First-principles data

We ran PBEsol on Mg2NaAlTe4 in I-42m (remark: without LO-TO splitting) and found that its highest zone-center phonon is 311 cm-1. When TiRhCoGa in I-4m2 is calculated with HSE06 (remark: doubtful: it includes the strain energy of another functional's geometry), the formation energy is -0.9 eV/atom. We ran r2SCAN on Sc2RuRhCo4C2 in I4/mmm and found that its theoretical band gap is 0.0 eV. We ran r2SCAN+SOC on BaPt2P in I41/amd (under biaxial strain of +3% in the (110) plane) and found that its theoretical band gap is 0.0 eV. We ran r2SCAN on Cr3Se4 in R-3 and found that its formation energy is -0.4 eV/atom. When Ca2LaAgSe4 in Cmmm is calculated with PET-OMAD-S (machine-learned potential), the bulk modulus is 53 GPa. When C12H4I4O2S4 in P-1 is calculated with rVV10, the lowest optical phonon at the zone centre (negative if imaginary) is 36.68 cm⁻¹. When La2TbAg in P4/mmm is calculated with HSE06 (remark: doubtful: it includes the strain energy of another functional's geometry), the energy relative to the I4/mmm structure is 3.96 meV/atom. When NaLa2TlSe3S in C2/m (C2/m atomic arrangement with 50% mixed pairs) is calculated with r2SCAN, the volume is 30 Å³/atom. When C9H7N5 in P-1 is calculated with rVV10, the volume is 10 Å³/atom. Measurements on it find a volume of 10.68 Å³/atom (293 K, diffraction). When Rb2GeBr4 in I4/mmm is calculated with PET-MAD-S 1.6 (machine-learned potential), the bulk modulus is 18 GPa. When VFe3 in I4/mmm is calculated with r2SCAN (remark: doubtful), the volume is 12 Å³/atom. When Al2B6N5P3 in P3m1 (+1% uniaxial deformation along [1-100]) is calculated with SevenNet-0 (machine-learned potential), the energy relative to the unstrained cell is 0.103 meV/atom and the uniaxial stress, positive in tension is 0.214 GPa. When MgGa2Te4 in Ama2 is calculated with v2-sregTM, the theoretical band gap is 0.5 eV. When Pt6Pd5Si in Cmmm is calculated with PBEsol, the density of states within about 0.4 eV of the Fermi level is 1.094 states/eV per atom. When TiCrN in P4/nmm is calculated with r2SCAN, the volume is 10 Å³/atom.